Calculated properties

* NbO2(ClO2) (Cc): r2SCAN+rVV10 density 3.61 g/cm³, energy above competing phases 250 meV/atom, cohesive energy 4.76 eV/atom
* BaSbTe₂ (P4/mmm), wavelength: 532, thickness: 10: PBEsol, from the optical spectrum plasma energy of the free electrons 5.45 eV
* La₆Ge₂I₅Br₂ (C2/m): r2SCAN+rVV10 density 5.37 g/cm³, energy above competing phases 40 meV/atom, cohesive energy 4.51 eV/atom, states at Fermi level 0.31 per eV per atom
* CoNiBeSi (cobalt nickel beryllium silicide) (R3̄m): DFT-r2SCAN shear modulus 115.5 GPa, Young's modulus 294 GPa
* KGeIO6 (P312): HSE06+D3 calculated least direct gap 5.04 eV, density 4.34 g/cm³, energy above competing phases 20 meV/atom
* RbCu2P (R-3m): DFT-r2SCAN energy of formation -0.20 eV/atom
* Sr₂CoTaO₆ (strontium cobalt tantalum oxide) (Fm3̄m): r2SCAN+U bulk modulus 191 GPa
* Hg₃As₂O₆ (P312): DFT-r2SCAN volume 14.9 Å³/atom
* Nb₃Co₂Rh₄B₆ (niobium cobalt rhodium boride) (P1): DFT-r2SCAN (remark: the magnetic order is undecided) net moment 0.01 μB/atom
* CsAu₃Zn₄ intermetallic (P4/mmm): DFT-r2SCAN energy of formation -0.17 eV/atom
* half-Heusler LiInGe: DFT-r2SCAN volume 21.0 Å³/atom
* CaBe₂Cl₆ (calcium beryllium chloride) (C2/c): r2SCAN+rVV10 density 2.20 g/cm³, energy above competing phases 40 meV/atom, cohesive energy 4.02 eV/atom
* Tl₂TiO₃ (thallium titanium oxide) (Cmcm): DFT-r2SCAN density 6.97 g/cm³, energy above competing phases -46 meV/atom, cohesive energy 4.97 eV/atom
* Na₃Sc(BO₃)₂ (P3̄m1): DFT-r2SCAN volume 11.7 Å³/atom; vs measured: Na3Sc(BO3)2 (P21/c): volume = 11.13 Å³/atom (153 K, diffraction)
* LiZnInS2 (R3m): DFT-r2SCAN (remark: without LO-TO splitting) top optical phonon 307 cm-1
* BeSO₄ (P4̄3n): r2SCAN, of the electrons alone, at long wavelengths birefringence 0.000, refractive index 1.435
* Cs₂PtF₆ (cesium platinum fluoride) (P3̄m1): DFT-r2SCAN density 5.67 g/cm³, energy above competing phases -70 meV/atom, cohesive energy 3.77 eV/atom
* Tb₃Te₄Br (Pnma): DFT-r2SCAN density 6.95 g/cm³, energy above competing phases 128 meV/atom
* Ba₂LaAlO₅ (barium lanthanum aluminum oxide) (Fmmm): DFT-r2SCAN volume 15.8 Å³/atom
* BaPtP₂ (barium platinum phosphide) (Cmcm): r2SCAN+rVV10 density 6.93 g/cm³, energy above competing phases 46 meV/atom, cohesive energy 4.90 eV/atom, states at Fermi level 0.11 per eV per atom
* TlPb5S6 (C2/m): DFT-r2SCAN density 7.51 g/cm³, energy above competing phases 22 meV/atom, cohesive energy 3.41 eV/atom, states at Fermi level 0.30 per eV per atom
* HoAl₃ intermetallic (Pm3̄m): DFT-r2SCAN phonon-limited resistivity at 300 K along the best direction in r2SCAN 7.64 μΩ cm, ratio of the highest to the lowest resistivity by direction in r2SCAN 1, phonon-limited resistivity at 77 K by Ziman's formula in r2SCAN 0.84 μΩ cm, rise of the phonon-limited resistivity with temperature at 300 K 0.385 % per K, Drude lifetime of the electrons at 300 K in r2SCAN 17.4 fs, plasma energy in r2SCAN 6.07 eV
* SrPd₂As₂ (strontium palladium arsenide) (I4/mmm): DFT-r2SCAN bulk modulus 90 GPa
* NbH (Cccm): DFT-PBEsol phonon-limited resistivity at 300 K along the best direction 8.43 μΩ cm, ratio of the highest to the lowest resistivity by direction 1.14, phonon-limited resistivity at 77 K by Ziman's formula 1.14 μΩ cm, rise of the phonon-limited resistivity with temperature at 300 K 0.38 % per K, Drude lifetime of the electrons at 300 K 15.9 fs, plasma energy in PBEsol 5.87 eV